According to BEEF-vdW, Ir3Ru (P4/mmm) has a volume per atom of 14.5 Å^3/atom.
According to DFT-LDA, Ga2AlSb3 (C222_1, #20) has a volume per atom of 28.0 Å^3/atom.
At the DFT (r2SCAN) level, Zr3Ru6SnGe2 (Immm, #71) shows a volume per atom of 15.7 Å^3/atom.
At the MACE-MPA-0+D3(BJ) (machine-learned potential) level, LiNO3 (R-3c, #167) shows a volume per atom of 10.0 Å^3/atom.
According to DFT (PBEsol), Ga6P2As3Sb (P-4m2, #115) (+1% biaxial strain in the (001) plane) has a volume per atom of 22.9 Å^3/atom.
At the vdW-DF2 level, HfCo2ZnGe2 (P-3m1, #164) shows a volume per atom of 15.5 Å^3/atom.
At the PET-OMAD-S+D3(BJ) (machine-learned potential) level, 3R-WSe2 (R3m) (-0.5% biaxial strain in the (0001) plane) shows a volume per atom of 18.7 Å^3/atom. When unstrained WSe2 (P63/mmc) is measured, the volume is 20.15 Å³/atom (diffraction).
According to DFT (r2SCAN), Ti5Te (Cmmm) (at 4 GPa) has a volume per atom of 17.1 Å^3/atom.
According to DFT (PBEsol), SnSi3 (P-3m1, #164) (+3% uniaxial strain along [0001]) has a volume per atom of 23.7 Å^3/atom.
According to SG4, Ba3SrNb2O9 (P-3m1, #164) has a volume per atom of 15.5 Å^3/atom. In the lab, Ba3SrNb2O9 (P63/mmc) shows a volume of 16.33 Å³/atom (diffraction).
At the SCAN+rVV10 level, Sr2RuInO6 (Fm-3m, #225) (remark: not the ground state) shows a volume per atom of 13.1 Å^3/atom.
According to DFT-LDA, Nb2CrCu (Fm-3m) has a volume per atom of 14.3 Å^3/atom.
According to LAK, HfMo2SiC4 (P3m1) has a volume per atom of 13.1 Å^3/atom.
According to DFT (PBEsol), RuCo2GeSi2 (P4mm, #99) has a volume per atom of 11.6 Å^3/atom.
According to rev-vdW-DF2, V2BC (Amm2, #38) has a volume per atom of 8.6 Å^3/atom.
At the HISS level, TiPtZn (P4mm) shows a volume per atom of 14.8 Å^3/atom.